Computed values

HSE06 run on Ag2Se (space group Cmcm) finished: calculated Eg = 0.00 eV [expt.: Ag2Se (P212121): band gap = 0.2 eV (polycrystal)]
r2SCAN run on Al2AsBi (space group I-42d) finished: calculated Eg = 1.15 eV
LDA run on BaCrF6 (space group R-3m), +0.5% biaxial strain in the (0001) plane finished: calculated Eg = 0.00 eV
GW (G₀W₀@r²SCAN) run on SrC2 (space group C2/m) finished: calculated Eg = 4.49 eV
r²SCAN+D3(BJ)-ATM run on AsPS3 (space group Pc) finished: calculated Eg = 2.31 eV
HSEsol run on VNbMo4 (space group P-3m1) finished: calculated Eg = 0.00 eV
HSE06 run on CdZn3S3Te (space group P3m1) finished: calculated Eg = 0.35 eV
GW (G₀W₀@r²SCAN) run on Ba4TeO3 (space group Pm-3m) finished: calculated Eg = 2.46 eV